Zn4As2IBr [I-4] (+1.6% biaxial strain in the (100) plane) was studied in DD-r²SCANH, where its computed minimum direct energy gap equals 2.504 eV.

Within LAK, AlBN₂ [R3m] (at 3 GPa) is found to have a computed minimum direct energy gap of 5.100 eV.

Within PBEsol, Mg₂Cd₂ZnSe₅ [Imm2] is found to have a computed minimum direct energy gap of 1.290 eV.

NaGeAs [P6₃mc] was studied in v2-sregTM, where its computed minimum direct energy gap equals 0.876 eV.

Within DD-PBE0, ordered Mg₀.₅Hg₀.₅Te [Pmn2₁] (at 2 GPa) is found to have a computed minimum direct energy gap of 1.438 eV.

Ca2CdH6 [Fm-3m] was studied in GW (G0W0 from r²SCAN), where its computed minimum direct energy gap equals 2.096 eV.

Cu3AsS4 [Pmn21] (+1% biaxial strain in the (100) plane) was studied in HSE06 (remark: doubtful: the result may owe much to the strain of another method's geometry), where its computed minimum direct energy gap equals 0.940 eV. In the lab, unstrained Cu3AsS4 (Pmn21) shows a smallest direct gap of 1.44 eV (optical and photocurrent spectra).

Within HSE06, Cs₄Cu₄Te₃Se [Cm] (-4.5% uniaxial strain along [100]) is found to have a computed minimum direct energy gap of 2.538 eV.

Y₂CN₂O₂ [P6₃/mmc] (+0.75% uniaxial strain along [0001]) was studied in PBEsol, where its computed minimum direct energy gap equals 3.933 eV.

BaLa2HfO6 [R3] was studied in LDA, where its computed minimum direct energy gap equals 4.081 eV.

ordered Ge₀.₅Si₀.₅C [P6̄m2] (at 4.5 GPa) was studied in GFN1-xTB (tight binding), where its computed minimum direct energy gap equals 2.146 eV.

cesium silver bismuth chloride double perovskite (-2.4% biaxial strain in the (001) plane) was studied in r²SCAN+D3(BJ)-ATM, where its computed minimum direct energy gap equals 3.084 eV.